DFT results

formula & space group & theory & result & measured \\
\hline
hexagonal GaAlB2N4 & P-6m2 & DFT (LDA) & computed E_g^dir 1.971 eV & - \\
monoclinic PdSe2O5 & C2/c & rev-vdW-DF2 & atomic volume 14.5 Å³ per atom & volume 14.49 Å³/atom (193 K, diffraction) \\
rhombohedral Pt2Cu3 & R-3m & PET-OMat-S (machine-learned potential) & G_Hill 68.12 GPa; modulus of elasticity (Hill average) 181.5 GPa; C11 317.4 GPa; C12 124.6 GPa; C13 123.4 GPa; C33 257.1 GPa & - \\
1T-HfSe2 & P-3m1 & rev-vdW-DF2 & C33 41.19 GPa; C44 12.39 GPa; Poisson's ratio ν_H in the Hill approximation 0.219 & - \\